First-principles data

Q: What does DFT-PBEsol give for SnZrO3 [#160]?
A: The unit-cell edge length a is 5.884 angstrom, the c lattice constant is 7.236 angstrom, the volumetric mass density is 5.922 g/cm3, the average distance from each atom to its closest neighbor is 2.064 angstrom, the shortest O–X distance (X in the first shell) is 2.023 angstrom and the distance from oxygen to the furthest atom in its first coordination sphere is 2.226 angstrom.

Q: What does rev-vdW-DF2 give for Zn3GeO4 [#160]?
A: The E_f is -1.40 eV/atom.

Q: What does DFT-PBE give for HfNb5N6 [#12] (uniaxial strain ∥ [100]: -1.5%)?
A: The density of states N(E) averaged over approximately EF ± 0.4 eV is 0.372 states/eV per atom, the E_strain is 2.720 meV/atom and the uniaxial normal stress (compression negative) is -4.955 GPa.

Task: estimate the BLYP result for FeRhPd2 [#225] (lattice fixed to that of FeCoPd2).
Answer: net spin moment 0.93 μ_B/atom

Q: What does DFT-PBEsol give for Nb2Mo2CAs3 [#156]?
A: The density of states N(E) averaged over approximately EF ± 0.2 eV is 0.420 states/eV per atom.

Measurements on unstrained WMoSe4 (alloy, P63/mmc) find a smallest direct gap of 1.6 eV (80 K, reflectance).
Q: What does DFT-PBE give for WMoSe4 [P-3m1] (+1.5% biaxial strain in the (0001) plane, other dimensions held)?
A: The calculated minimum direct band gap is 1.177 eV.

Task: estimate the SCAN result for ordered Sr0.5Ca0.5O [#166].
Answer: volume 15.5 Å³/atom

Task: estimate the SevenNet-0 (machine-learned potential) result for PbB2SnO6 [#148].
Answer: GH 40.33 GPa, Hill-averaged Young's modulus 106.6 GPa, elastic modulus C11 207.1 GPa, elastic modulus C12 79.98 GPa, elastic modulus C13 72.18 GPa and elastic modulus C33 100.3 GPa

Q: What does SevenNet-l3i5 (machine-learned potential) give for alpha-quartz BeF2 [P3121]?
A: The frequency of the lowest Γ-point optical mode (negative values denote imaginary frequencies) is 88.20 cm-1.

Task: estimate the DFT-PBEsol result for YAgTi2O6 [#31].
Answer: E_f -2.81 eV/atom

Q: What does optB88-vdW give for MoAs2 [#205] (remark: doubtful: it includes the strain energy of another functional's geometry)?
A: The ΔE (vs. C2/m phase) is 552.5 meV/atom.

Q: What does DFT-PBE give for Sc2GaN3 [#71] (at 20 GPa) (remark: without LO-TO splitting)?
A: The maximum zone-center phonon frequency (no LO-TO splitting) is 643 cm-1.